With GGA-PBEsol, we obtain for tetragonal Nb$_{8}$Ru [I4/mmm] a volume of 16.9 Å³ per atom.
With MACE-MPA-0 (machine-learned potential), we obtain for cubic TiMnCo$_{4}$ [F-43m] (remark: without LO-TO splitting) a top zone-centre optical mode of 357 cm^-1.
Calculations on Ca8Pt [Fm-3m] (on the lattice of Ca8Co) with HSE yield a calculated E$_{g}$ of 0.00 eV.
Calculations on tetragonal Ta$_{2}$PdSi$_{2}$ [P4/mbm] (constrained to the Hf$_{2}$PdSi$_{2}$ lattice) with r²SCAN yield a density of states within about 0.2 eV of the Fermi energy of 0.599 states/eV per atom.
With r²SCAN, we obtain for corundum-type diindium trioxide (-4.5% strain applied along the [1-100] axis) a volume of 12.7 Å³ per atom. Measurements on unstrained In2O3 (R-3c) find a volume of 12.61 Å³/atom (diffraction).
Calculations on HfCu4Cd [F-43m] with HSE yield a volume of 14.5 Å³ per atom.
Calculations on trigonal TiWS$_{2}$Se$_{2}$ [P-3m1] with r2SCAN+rVV10 yield a theoretical density of 6.375 g/cm^3, a mean nearest-neighbor separation of 2.481 Å, an a of 3.370 Å, a unit cell dimension c of 12.02 Å and an average W-site bond length (6 nearest neighbors) of 2.547 Å.
Calculations on tetragonal Ba$_{4}$SnBr$_{10}$ [I4/m] with GAM (remark: doubtful) yield a m$_{h}$* (harmonic average over directions) of 1.106 mₑ.
Calculations on trigonal Ge$_{3}$S$_{5}$Te [P3m1] with HSE06+D3(BJ) yield a calculated E$_{g}$ of 0.00 eV.
Calculations on hexagonal Ti$_{4}$NiGaN$_{2}$ [P-6m2] (-1% strain applied along the [1-100] axis) with PET-OMat-S (machine-learned potential) yield a strain energy E$_{s}$ of 0.960 meV atom⁻¹ and a stress along the uniaxial loading direction (positive for tension) of -2.388 GPa.
With LDA, we obtain for tetragonal FeCoIn [I4mm] a density of states within about 0.2 eV of the Fermi energy of 0.852 states/eV per atom, a mean carrier speed at the Fermi energy of 3.119 10⁵ m/s, a spin polarisation near the Fermi level of -46.13 %, a Voigt–Reuss–Hill shear modulus of 58.04 GPa, an aggregate Young's modulus Y (VRH) of 155.5 GPa and an elastic tensor component C$_{11}$ of 205.4 GPa.
With EV93, we obtain for monoclinic Ga$_{2}$Al$_{3}$BAs$_{6}$ [Cm] ((010) in-plane biaxial strain of -1.2%) a CBM effective mass of 0.23 mₑ.
Calculations on monoclinic diantimony trisulfide [P2$_{1}$/m] with HSE yield a calculated E$_{g}$ of 1.62 eV. In the lab, Sb2S3 (orthorhombic, Pnma) shows a band gap of 1.7 eV (300 K).
With GGA-PBEsol, we obtain for CuZn2AlTe4 [C2] a volume of 27.3 Å³ per atom.
Calculations on Sr3Ta2TiO9 [P-3m1] with TM yield a volume of 12.9 Å³ per atom.
Calculations on monoclinic Cd$_{3}$Zn$_{4}$SSe$_{6}$ [Cm] with Stillinger-Weber (force field) yield a volume of 24.3 Å³ per atom.